Calculated properties

CuAu-ordered Ga₂AsP, biaxially strained by +1% in the (001) plane; rSCAN; energy relative to the unstrained cell 1.754 meV/atom; mean in-plane stress, positive in tension 1.333 GPa
Ga₂AlAs₃ [P6₃mc, No. 186]; RPBE+D3; calculated band gap 0.66 eV
TiS₂ [P3̄m1, No. 164], (0001) biaxial strain, ε_∥ = +3%, ε_⊥ = 0; PBE+D3(BJ) (remark: without LO-TO splitting); highest zone-center phonon frequency 353 cm⁻¹
cubic NbC; GGA-PBE; volume 11.4 Å³ per atom [lab value: volume 11.16 Å³/atom (diffraction)]